Calculated properties

CaZn2P2 (space group P-3m1), (10-11) surface, 6.1 Å film
functional: HSE06@PBE
ionization potential: 5.3 eV
measured: CaZn2P2 (P-3m1): ionisation energy = 5 eV (powder, photoelectron yield spectroscopy)

ordered MoS₁.₂₅Se₀.₅Te₀.₂₅, free-standing 2D crystal
functional: DFT-r2SCAN
remark: doubtful
ionization potential: 5.5 eV

α-SnO (space group P4/nmm), sheet, 2 layers
functional: DFT-r2SCAN
ionization potential: 4.7 eV
measured: SnO (P4/nmm): ionisation energy = 4.65 eV (film, p-type, measured in air, photoelectron spectroscopy in air)

ordered W₀.₅Mo₀.₅S₁.₅Se₀.₅ (space group #26), free-standing 2D crystal, 2 layers thick
functional: optB88-vdW
remark: doubtful
ionization potential: 5.9 eV

Li₂KAs (space group #59), (100) slab, film thickness 8.9 Å
functional: PBEsol+D3(BJ)
ionization potential: 3.6 eV

GaIn₅TeSe₅, free-standing 2D crystal
functional: DFT-PBEsol
remark: doubtful
ionization potential: 5.6 eV

ordered Hf₀.₂₅Zr₀.₂₅Ti₀.₅Se₂, free-standing 2D crystal
functional: DFT-HSE06
ionization potential: 5.8 eV

BiSbSeTe2, sheet
functional: DFT-PBEsol
remark: doubtful
ionization potential: 5.2 eV

Ac₂MgO₄ (space group #139), (100) slab, film thickness 7.9 Å
functional: DFT-r2SCAN
ionization potential: 4.2 eV

HgSe (space group #62), free-standing 2D crystal, 3 layers thick
functional: r2SCAN+rVV10
ionization potential: 5.3 eV
measured: HgSe (F-43m): ionisation energy = 5.8 eV (photoelectric threshold)

SrCsSbBr₆ (space group #149), (112̄0) slab, film thickness 15.2 Å
functional: DFT (LDA)
remark: doubtful: the cells may differ in a second way, such as a distortion that only some of them made, so their differences needn't come from the stated change
ionization potential: 6.5 eV

ordered Hf₀.₈Zr₀.₂S₀.₈Se₁.₂, free-standing 2D crystal
functional: r2SCAN+rVV10
ionization potential: 6.1 eV

Sb2Se3, S substituting for Se (site 1 of 2) in a sheet, 1 in 18
functional: DFT (LDA)
remark: doubtful: the result may have an error that comes from the set-up or the analysis
ionization potential: 5.1 eV

ordered Cd₀.₂Zn₀.₈Se₀.₈Te₀.₂ (space group #44), (010) slab, film thickness 6.2 Å
functional: EV93
ionization potential: 4.7 eV

KLi2AsBr6 (space group R-3), (10-10) surface, 7.7 Å film
functional: HSE03
ionization potential: 6.9 eV

CdGeO₃ (space group #15), (001) slab, film thickness 7.9 Å
functional: PBEsol+D3(BJ)
ionization potential: 6.6 eV

InAlO3, (100) film, about 10 Å thick (on the ordered crystal's own axes)
functional: MS-PBEl
ionization potential: 6.7 eV

CsBr (space group #194), (112̄0) slab, film thickness 12.4 Å
functional: rMS-RPBEl
ionization potential: 5.0 eV
measured: CsBr (Pm-3m): ionisation energy = 7.29 eV (photoelectric threshold)

SnPbSSe (space group #166), (101̄0) slab, film thickness 6.0 Å
functional: DFT-HSE06
ionization potential: 5.1 eV

ordered Cd₀.₂Hg₀.₄Zn₀.₄Se (space group #44), (100) slab, film thickness 6.2 Å
functional: SG4
ionization potential: 5.1 eV

ordered PbS₀.₅Se₀.₅ (space group #141), (110) slab, film thickness 10.6 Å
functional: TASK
ionization potential: 4.3 eV

VTiO₄ (space group #12), (001) slab, film thickness 18.5 Å
functional: DFT-r2SCAN
ionization potential: 6.1 eV

Tl4InBr5 (space group I4/m), (100) surface, 10.3 Å film
functional: DFT-PBEsol
ionization potential: 5.1 eV

corundum-type Ti2O3 (space group R-3c), (11-20) surface, 10.1 Å film
functional: r2SCAN+D3(BJ)
ionization potential: 3.8 eV

Hg₄BeTe₅, thin (010)-oriented layer, roughly 9 angstroms thick, using the ordered phase's crystallographic axes
functional: DFT-r2SCAN
ionization potential: 5.1 eV

half-Heusler NiTiGe (space group #216), (110) slab, film thickness 9.9 Å
functional: DFT-HSE06
ionization potential: 4.3 eV

AgRbO₂ (space group #63), (100) slab, film thickness 9.3 Å
functional: HISS
ionization potential: 5.5 eV

HgCdMgTe₃ (space group #8), (010) slab, film thickness 4.6 Å
functional: DFT-PBEsol
ionization potential: 5.4 eV

CdHg4SeTe4 (space group Imm2), (010) surface, 6.8 Å film
functional: DFT-r2SCAN
ionization potential: 5.1 eV

ordered BaS₀.₂Se₀.₈ (space group #71), (100) slab, film thickness 6.9 Å
functional: DFT-r2SCAN
ionization potential: 3.6 eV

PoSbBr (space group #156), free-standing 2D crystal, 1L
functional: TPSS
remark: doubtful
ionization potential: 6.3 eV

Ti₃Ba₂Se₈ (space group #12), (110) slab, film thickness 13.2 Å
functional: TASK
ionization potential: 4.6 eV